| formula | symmetry | method | remark | formation energy from the elements [eV atom⁻¹] | observed |
|---|---|---|---|---|---|
| magnesium tin nitride | R3m | PBE+D3 | - | -0.3 | - |
| TbCoCd4 | P-62m | PBE | - | -0.1 | - |
| AlRh | C2/m | PBEsol | doubtful: it includes the strain energy of another functional's geometry | -0.9 | AlRh (Pm-3m): formation enthalpy = -212.7 kJ/mol (powder, direct synthesis calorimetry) |
| Ge2Au2Te5 | P-3m1 | LDA | doubtful: it includes the strain energy of another functional's geometry | 0.0 | - |
| lithium gallium ditelluride | P4/mmm | PBEsol | - | -0.3 | - |
| ordered InTe0.5Se0.25S0.25 | Cm | PBEsol | - | -0.3 | - |
| Ba2YTaF12 | C222 | PET-MAD-S 1.6 (machine-learned potential) | - | -4.1 | - |
| W3ReSe6Te2 | Pmm2 | PBE+D3(BJ) | - | -0.3 | - |